DFT results

## ScGa5N6 in Cm
PBE results
mean electron mass: 0.19 m_e

## MgIn in P4/mmm, -2% biaxial strain in the (110) plane
PBE results
density of states within about 0.2 eV of the Fermi level: 0.405 states/eV per atom
mean Fermi velocity: 12.67 10⁵ m/s
mean in-plane stress, positive in tension: -1.497 GPa

## cubic BaSnO₃
r2SCAN results
calculated smallest direct gap: 2.030 eV
experiment: smallest direct gap 3.57 eV (cubic perovskite, single crystal, 300 K, STEM-EELS)

## GaAl₃N₄ in Pm, Pm ordering, 42% unlike pairs
MACE-MPA-0 (machine-learned potential) results
volume: 10.9 Å³/atom

## omeiite (OsAs₂) in Pnnm
vdW-DF-cx+U results
bulk modulus: 180 GPa

## alpha-CsPbI₃
SCAN results
calculated band gap: 1.51 eV

## CrFeCo₄Ge₂ in R3̄m, ε_biax = -1% in the (0001) plane
PBEsol results
largest spin moment on one atom: 2.810 μB
energy relative to the unstrained cell: 3.400 meV/atom
mean in-plane stress, positive in tension: -4.667 GPa

## Eu₂AgCuSb₂ in P6̄m2
SCAN results
net moment: 2.34 μB/atom